Relaxed structures from a DFT study of wurtzite CdSe (P63mc) with In on 6.25% of the Cd sites (1.1×10²¹ cm⁻³); periodic array of neutral dopants, at the undoped r2SCAN+rVV10 lattice

They can include metastable forms, forms that only their symmetry keeps from distorting, and reference structures, such as a clean host or a free molecule. Many lattices were held, and may come from another functional.

A doped cell (Cd15InSe16), relaxed in r2SCAN on the undoped crystal's lattice:
{"group": "P3m1", "cell": {"a": 8.633, "c": 14.086}, "sites": [["Cd", "1a", 0, 0, 0.251], ["Cd", "1a", 0, 0, 0.7486], ["Cd", "1b", "1/3", "2/3", 0.4998], ["Cd", "3d", 0.3302, 0.1651, 0.9981], ["Cd", "3d", 0.3331, 0.1665, 0.5001], ["Cd", "3d", 0.5004, 0.0009, 0.2523], ["Cd", "3d", 0.5014, 0.0028, 0.7486], ["In", "1b", "1/3", "2/3", 0.0012], ["Se", "1a", 0, 0, 0.0627], ["Se", "1a", 0, 0, 0.5616], ["Se", "1b", "1/3", "2/3", 0.3115], ["Se", "1b", "1/3", "2/3", 0.8112], ["Se", "3d", 0.0001, 0.5001, 0.5616], ["Se", "3d", 0.3327, 0.1664, 0.8116], ["Se", "3d", 0.3328, 0.1664, 0.3121], ["Se", "3d", 0.5021, 0.0042, 0.0626]]}
